DFT results

HSEsol run on (001)-oriented RhPt8Al2 surface [#12], t_film = 5.9 Å finished: calculated energy band gap = 0.0 eV
DFT-r2SCAN run on Hf3Zr2Ge3 [P63/mcm], As substituting for Ge, 1 in 12 finished: density of states N(E) averaged over approximately EF ± 0.4 eV = 0.483 states/eV per atom
DFT-PBEsol run on Sc2FeAg [P4/mmm], (110) surface, 6.6 Å film (remark: doubtful) finished: E_surf = 1.6 J/m²
BEEF-vdW run on Zr2PbC [P63/mmc], neutral C vacancy, 32-atom cell, from the pure elements (remark: doubtful: it includes the strain energy of another functional's geometry) finished: formation energy = 3.1 eV
SevenNet-0 (machine-learned potential) run on (010)-oriented URuB4 surface [#65], t_film = 4.7 Å finished: E_surf = 2.0 J/m²
HISS run on V7Ru [#229], neutral Ru_V (next to 8 V), 32-atom supercell finished: density of states N(E) averaged over approximately EF ± 0.4 eV = 0.922 states/eV per atom
DFT-r2SCAN run on (100)-oriented TiFePt2 surface [#139], t_film = 5.8 Å (remark: doubtful) finished: WF = 4.6 eV
DFT-HSE06 run on Ag2In2SeTe3 [#5], Bi_Te (site 1 of 2), sublattice concentration 1/12 finished: calculated largest spacing between adjacent energy levels near the Fermi level = 0.593 eV, calculated E_LUMO − E_HOMO = 0.593 eV, total magnetic moment per cell = 1 Bohr magnetons, largest single-site spin moment (m_max) = 0.329 Bohr magnetons
DFT-PBEsol run on Ta5Cu4Ge4 [I4/m], (101) surface, 10.3 Å film finished: E_surf = 2.4 J/m²
DFT-PBEsol run on Pt8Sb [#139] finished: min. optical phonon freq. at Γ (imag. as negative) = 72.57 cm⁻¹
r2SCAN+D3(BJ) run on V2MoS6 [#12] finished: cell volume per atom = 18 A^3/atom
DD-r2SCANH run on orthorhombic MgSiN2 [Pna21] finished: calculated largest spacing between adjacent energy levels near the Fermi level = 6.643 eV, calculated E_LUMO − E_HOMO = 6.643 eV; vs experiment: band gap = 5.6 eV (wurtzite-type superstructure, orthorhombic, powder, X-ray absorption and emission spectroscopy)